{"compound": "ZnSO4(100) slab", "space_group": "I-4", "system": "d_slab = 5.0 Å", "method": "PBEsol", "electron affinity [eV]": 4.01}
{"compound": "β-Si3N4", "space_group": "P63/m", "system": "(0001) surface, 4.4 Å film", "method": "LAK", "electron affinity [eV]": 4.36, "observed": "Si3N4 (amorphous): electron affinity = 2.1 eV"}
{"compound": "ZrHfC2(10-10) slab", "space_group": "R-3m", "system": "d_slab = 3.8 Å", "method": "r2SCAN", "electron affinity [eV]": 3.10}
{"compound": "orthorhombic GeS", "space_group": "Pnma", "system": "2D sheet, 2-layer slab", "method": "LDA", "electron affinity [eV]": 3.78, "observed": "GeS (Pnma): electron affinity = 4.11 eV (photoemission ionisation energy minus band gap)"}